Computed values

| Formula | Space group | Case | Theory | Remark | Result | experiment |
|---|---|---|---|---|---|---|
| cadmium tin zinc oxide CdSn2ZnO4 | Imm2 | at 3 GPa | HSE06@PBE | - | calculated direct band gap 1.381 eV | - |
| orthorhombic-I hafnium dioxide | - | -0.8% biaxial strain in the (100) plane | HSE06@PBE | - | calculated direct band gap 5.928 eV | unstrained HfO2 (monoclinic, P21/c): smallest direct gap = 5.61 eV (powder, 300 K, diffuse reflectance) |
| intermetallic MgZn | Pm-3m | - | PET-OMAD-S (machine-learned potential) | - | V/N 17.2 Å³ per atom | - |
| Al2AsP | Ima2 | - | PET-MAD-S 1.6 (machine-learned potential) | - | bulk modulus B0 73 GPa | - |
| CrH2 (chromium dihydride) | Fm-3m | - | GGA-PBE | not the ground state | c12 91.07 GPa; c44 95.23 GPa; max. atomic spin moment ms 0.752 μB; Hill-averaged Poisson ratio 0.245; longitudinal acoustic velocity (polycrystalline average) 7.476 km/s; polycrystalline shear wave velocity 4.347 km/s | - |
| tantalum niobium carbide TaNbC2 | P-6m2 | +1.2% biaxial strain in the (11-20) plane | GGA-PBEsol | - | electronic DOS in a window of about ±0.2 eV centered on the Fermi energy 0.854 states/eV per atom; Fermi-surface average of vF 3.281 10⁵ m/s | - |
| intermetallic MgPtAgGa | F-43m | at 8 GPa | revPBE | - | electronic DOS in a window of about ±0.2 eV centered on the Fermi energy 0.293 states/eV per atom; Fermi-surface average of vF 10.96 10⁵ m/s | - |
| GaInSSe | - | sheet | GGA-PBEsol | - | calculated energy band gap 1.35 eV | - |
| tetradymite-type Sb2SeTe2 | R-3m | - | MACE-MPA-0+D3(BJ) (machine-learned potential) | without LO-TO splitting | top zone-centre optical mode 180 1/cm | highest zone-centre phonon = 168 cm⁻¹ (rhombohedral tetradymite-type, 300 K, polarised micro-Raman) |
| rubidium lanthanum tin oxide RbLaSn2O6 | P4/mmm | - | r2SCAN+D3(BJ) | doubtful: it includes the strain energy of another functional's geometry | heat of formation -2.42 eV/atom | - |
| GeSi2N4 | Cc | -0.5% uniaxial strain along [010] | GGA-PBE | - | a 6.596 Å; unit-cell parameter b 9.346 Å; lattice constant c 5.726 Å; density 4.249 g/cm^3; average nearest-neighbor distance 1.761 Å; distance from silicon to the closest atom in its first coordination shell 1.728 Å | - |
| Sc2InYN4 | Cmmm | - | GGA-PBE | - | isotropic shear modulus μ (Hill approximation) 110.0 GPa; isotropic Young's modulus in the Voigt–Reuss–Hill (VRH) scheme 273.1 GPa | - |